DFT results

## TiO2 [Pna21, no. 33]
HISS results
calculated band gap: 5.87 eV
expt.: TiO2 (anatase, I41/amd): band gap = 3.2 eV

## ZnMoNb2 [P4/mmm, no. 123], -0.75% [110] uniaxial strain
HSE06 hybrid DFT results
calculated band gap: 0.00 eV